DFT results

| formula | symmetry | case | method | remark | result | observed |
|---|---|---|---|---|---|---|
| orthorhombic Bi$_{2}$OS$_{2}$ | Cmc2$_{1}$ | - | DFT (PBEsol) | - | calculated band gap 1.31 eV | Bi2OS2 (tetragonal layered, CeOBiS2 type, P4/nmm): band gap 0.99 eV (powder, diffuse reflectance) |
| Hf3TiSe8 | R-3m | - | vdW-DF3-opt1 | doubtful: it includes the strain energy of another functional's geometry | formation energy -1.28 eV/atom | - |
| orthorhombic Ti$_{5}$Ta$_{5}$Si$_{6}$ | Amm2 | - | r2SCAN+SOC | - | density of states within about 0.4 eV of the Fermi level 0.652 states/eV per atom | - |
| rhombohedral NaAg$_{2}$SbBr$_{6}$ | R3 | neutral $\mathrm{Na_{Ag}}$ (site 2 of 2), 30-atom supercell, referenced to the pure elements | PBEsol+D3(BJ) | doubtful: it includes the strain energy of another functional's geometry | formation energy -2.94 eV | - |
| orthorhombic Si$_{2}$GeSn | Ama2 | - | DFT (r2SCAN) | - | shear modulus (Hill average) 42.57 GPa; Young's modulus (Hill average) 105.8 GPa; Poisson's ratio (Hill average) 0.242; Vickers hardness (empirical estimate) 6.429 GPa; longitudinal speed of sound in a polycrystal 5.426 km/s; transverse speed of sound in a polycrystal 3.164 km/s | - |
| Sr3SiO | Pnma | As substituting for Si, 1 in 8 | DFT (r2SCAN) | doubtful | net spin moment of the cell 0.493 μB; largest spin moment on one atom 0.008 μB | - |
| RhSn2 | I4/mcm | Nb substituting for Rh, 1 in 8 | DFT (r2SCAN) | - | lattice constant a 6.518 Å; lattice constant c 5.668 Å; mean distance from the doped site to its 10 nearest neighbours 2.868 Å; change in volume per atom 1.871 % | - |
| triclinic CuN$_{3}$C$_{3}$H$_{4}$Cl | P$\bar{1}$ | neutral $\mathrm{C_{i}}$, supercell size: 24 atoms | r2SCAN0 | doubtful | calculated widest gap near the Fermi level 2.893 eV | - |
| rhombohedral Ga$_{5}$Al$_{2}$N$_{7}$ | R3m | $\mathrm{In_{Ga}}$ (site 1 of 5), 20% In substitution | DD-RSH-CAM | doubtful: the k-mesh, or the interpolation on it, may be too coarse | calculated widest gap near the Fermi level 3.558 eV; calculated gap between filled and empty levels 3.558 eV | - |
| hexagonal HfRh$_{6}$Ge$_{3}$P | P$\bar{6}$m2 | neutral $\mathrm{Hf_{Ge}}$, supercell size: 33 atoms | DFT (PBEsol) | - | density of states within about 0.4 eV of the Fermi level 0.458 states/eV per atom | - |
| Ca3RhGa3Ge2 | P-62m | neutral Ge vacancy, 27-atom cell, from the pure elements | DFT (LDA) | doubtful: it includes the strain energy of another functional's geometry | formation energy 1.29 eV | - |
| tetragonal ZrTiZnGa | I$\bar{4}$m2 | vanadium atom occupying a Zr lattice site, on 1 of 8 sublattice sites | DFT (r2SCAN) | - | lattice constant a 4.140 Å; lattice constant c 7.748 Å; mean distance from the doped site to its 12 nearest neighbours 2.774 Å; change in volume per atom -1.839 % | - |
| In2ZrF6 | C2/m | (010) surface, 15.5 Å film | DFT (PBEsol) | - | surface energy 0.13 J/m2 | - |
| trigonal La$_{3}$Te$_{2}$S (10$\bar{1}$0) | P$\bar{3}$m1 | 11.2 Å thick | TASK | - | work function 2.68 eV | - |
| 1T'-tantalum ditelluride | - | - | BEEF-vdW | - | volume 28.0 Å³/atom | volume 26.32 Å³/atom (diffraction) |
| trigonal SrFeO$_{6}$I | P312 | $\mathrm{Te_{I}}$, on 1 of 6 sublattice sites | DFT (r2SCAN) | not the ground state | lattice constant a 5.191 Å; lattice constant c 5.358 Å; mean distance from the doped site to its 6 nearest neighbours 1.930 Å; change in volume per atom -0.269 % | - |